At the HSE06@PBE level, a (10-10)-oriented AlInO3 surface (space group P63/mmc, No. 194) (11.4-Å-thick slab) shows a theoretical VBM–CBM gap of 3.0 eV.
At the MACE-MPA-0 (machine-learned potential) level, HfZrTi2O8 (space group P2, No. 3) shows a mixing energy relative to HfTiO4 and ZrTiO4 in the P2/c structure of 0.039 meV/atom.
According to PET-OMat-S (machine-learned potential), a (11-20)-oriented MgCdZn3S5 surface (space group R3m, No. 160) (7.7-Å-thick slab) has a surface formation energy of 0.4 J/m^2.
According to LDA (VWN), WSSe (space group P-3m1, No. 164) has an effective mass of electrons of 0.49 m_0.
According to GGA-PBEsol, a (10-10)-oriented CdZrN2 surface (space group R-3m, No. 166) (3.8-Å-thick slab) has an EA of 4.3 eV.
At the GGA-PBEsol level, a (101)-oriented ordered W0.5Mo0.5Si2 surface (space group P4/mmm, No. 123) (8.9-Å-thick slab) shows a DOS near EF (about ±0.2 eV) of 0.469 states/eV per atom.
According to GGA-PBEsol, VFeCoSi (space group F-43m, No. 216) (remark: doubtful: it includes the strain energy of another functional's geometry) has a ΔHf of -0.5 eV atom⁻¹.
At the GGA-PBEsol level, NiSb2 (space group Pnnm, No. 58) (remark: doubtful: it includes the strain energy of another functional's geometry) shows a ΔHf of -0.2 eV atom⁻¹. Measurements on NiSb2 (Pnnm) find a formation enthalpy of -74.1 kJ/mol (ε).
According to GGA-PBEsol, Li3Ga2 (space group R-3m, No. 166) has a cell volume per atom of 15 Å³/atom. In the lab, it shows a volume of 15.30 Å³/atom (diffraction).
According to WC, ordered Sn0.125Si0.875 (space group P-43m, No. 215) has a theoretical energy separation between the highest filled and lowest empty states of 0.116 eV.
At the PBE0@PBE level, Ca2Cl3Br (space group P-6m2) shows a theoretical VBM–CBM gap of 6.1 eV.
According to GGA-PBEsol, a two-dimensional crystal of CrNbSe2S2 has a mean nearest-neighbour (NN) spacing of 2.407 Å, a z_max − z_min of the atomic positions of 3.221 Å, a length of lattice vector a of 3.361 Å, a length of lattice vector b of 5.667 Å, a mean interatomic distance between selenium and its 3 nearest neighbouring atoms of 2.503 Å and a mean interatomic distance between sulfur and its 3 nearest neighbouring atoms of 2.415 Å.
At the SCAN level, the point defect Sn_As in Ga3NPAs (space group P3m1, No. 156) (1/4 substitution) shows a DOS near EF (about ±0.4 eV) of 0.128 states/eV per atom.
According to MACE-MPA-0+D3(BJ) (machine-learned potential), a neutral O vacancy (next to 1 Cd and 3 In) in CdZnIn4O8 (space group F-43m) (28-atom cell, from the pure elements) has a formation enthalpy of 4.4 eV.
According to GGA-PBE, a (010)-oriented SrTaNO2 surface (space group Pmc21, No. 26) (23.0-Å-thick slab) has an EA of 4.2 eV.
According to r²SCAN, NbSiAs (space group P4/nmm, No. 129) has a DOS near EF (about ±0.2 eV) of 0.177 states/eV per atom.
According to GGA-PBE, a (010)-oriented ordered Ga0.25Al0.75 surface (space group C2/m, No. 12) (8.8-Å-thick slab) has a DOS near EF (about ±0.2 eV) of 0.434 states/eV per atom.
At the GGA-PBE level, the (010) surface of In2GaSb2As (space group Cm) (6.7 Å film) shows an ionization potential (IP) of 4.7 eV.
According to LDA, the point defect K_Ba in BaSrTiSnO6 (space group F-43m, No. 216) (1/4 substitution) (remark: doubtful) has a ΔE_sub of 4.5 eV.
At the GGA-PBE level, the neutral point defect V_O (site 2 of 4) in ordered Hf0.5Ti0.5O2 (space group Pc, No. 7) (24-atom host supercell) shows a mean radial shift ⟨Δr⟩ of the defect's first neighbours (negative if inward) of 0.003 Å and a maximum host-atom displacement of 0.114 Å.
At the PET-OMAD-S+D3(BJ) (machine-learned potential) level, a (001)-oriented scheelite-type ZrSiO4 surface (8.0-Å-thick slab) shows a surface formation energy of 1.5 J/m^2.
According to optB86b-vdW, a (11-20)-oriented SnGeSi surface (space group P3m1, No. 156) (hydrogen-terminated film, 6.2 Å thick) has an ionization potential (IP) of 4.8 eV.
At the GGA-PBE level, a (10-10)-oriented hexagonal NiSb surface (6.9-Å-thick slab) shows a mean nearest-neighbour (NN) spacing of 2.540 Å, a film thickness t from the outermost nuclear positions of 5.536 Å and a smallest interatomic separation of 2.497 Å.
According to GGA-PBEsol, Cd (space group Cmcm, No. 63) has a cell volume per atom of 21 Å³/atom. When Cd (P63/mmc) is measured, the volume is 21.59 Å³/atom (diffraction).